nickel gallium sulfide (NiGa2S4) in C2/m, no. 12 by LDA (VWN) => net magnetization 0.00 Bohr magnetons per atom
MnFeB8 in P2/m by DFT-r2SCAN => net magnetization 0.05 Bohr magnetons per atom
Cr7Ge in I4/mmm by SOGGA11 => net magnetization 0.00 Bohr magnetons per atom
Ta-Mn-Al compound Ta2Mn3Al in Cmmm, no. 65, biaxial ε_∥ = +2.4%, (001) plane by DFT-PBEsol => net magnetization 0.30 Bohr magnetons per atom
Sr5Co2TaO10 in P1 by PBE+U => net magnetization 0.28 Bohr magnetons per atom
Hf-V-Al compound Hf2VAl in P4/mmm, no. 123 by DFT-PBEsol => net magnetization 0.12 Bohr magnetons per atom
Al2InVSr2S8 in P-42m, no. 111 by DFT-r2SCAN => net magnetization 0.14 Bohr magnetons per atom
L12 FeNi3 in Pm-3m, no. 221 by r2SCAN+rVV10 => net magnetization 1.32 Bohr magnetons per atom [measured: saturation moment per atom 1.2 μB (Cu3Au type, ordered, approximate)]
Mo3TaSe6Te2 in P3m1, no. 156 by LAK => net magnetization 0.07 Bohr magnetons per atom
Co4NiVS8 (cobalt nickel vanadium sulfide) in R3m, no. 160, biaxial ε_∥ = +2%, (0001) plane by DFT-HSE06 (remark: doubtful) => net magnetization 0.21 Bohr magnetons per atom
RuCo8 in I4/mmm by vdW-DF2 => net magnetization 1.42 Bohr magnetons per atom
B2 CoTi by DFT-r2SCAN => net magnetization 0.43 Bohr magnetons per atom
Ni-Fe compound Ni2Fe in P2/m, no. 10, strained +5.4% in shear between [010] and [001] by DFT-r2SCAN => net magnetization 1.42 Bohr magnetons per atom [measured: unstrained Ni2Fe (alloy, Fm-3m): saturation moment per atom 1.444 μB (2 K, SQUID)]
Fe-Ag-Cu compound FeAgCu2 in I-4m2, no. 119 by DFT-HSE06 => net magnetization 0.85 Bohr magnetons per atom
Ca3RuFe2O9 (calcium ruthenium iron oxide) in P4/mmm, no. 123, at the lattice parameters of Sr3RuFe2O9 by DFT-HSE06 (remark: doubtful: the cells may be in different spin or electronic states, so their differences needn't come from the stated change) => net magnetization 0.64 Bohr magnetons per atom
Cd2FeHgTe4 (cadmium iron mercury telluride) in Pmm2, no. 25, ε_[010] = +2.25%, uniaxial by DFT-HSE06 => net magnetization 0.00 Bohr magnetons per atom
Mg2Mn2S3Se in Cm, +3% uniaxial strain along [001], other dimensions held by DFT-HSE06 => net magnetization 0.00 Bohr magnetons per atom
full-Heusler ZrCo2Ga in Fm-3m by PBEsol+SOC => net magnetization 0.25 Bohr magnetons per atom
InNiF6 in R-3, spins alternating (10-10) planes by HSEsol => net magnetization 0.00 Bohr magnetons per atom
Co-Cu compound CoCu2 in P-3m1, no. 164, biaxial ε_∥ = +1.5%, (0001) plane by mBEEF (remark: doubtful: the run may have ended in a false, metastable or unconverged electronic or spin state) => net magnetization 0.57 Bohr magnetons per atom
Ta2Re2S3Te5 in P3m1 by DFT-HSE06 (remark: doubtful) => net magnetization 0.24 Bohr magnetons per atom
UAuSb2 (uranium gold antimonide) in P4/nmm, no. 129, biaxial ε_∥ = +3%, (001) plane by rVV10 => net magnetization 0.00 Bohr magnetons per atom [measured: unstrained UAuSb2 (P4/nmm): saturation moment per atom 0.2 μB (1.9 K, spontaneous magnetization)]
manganese aluminum boride MAB phase by PBEsol+SOC => net magnetization 0.14 Bohr magnetons per atom
Ba2YFe3O8 in P4/mmm, -2.25% biaxial strain in the (100) plane, other dimensions held by DFT-HSE06 => net magnetization 1.05 Bohr magnetons per atom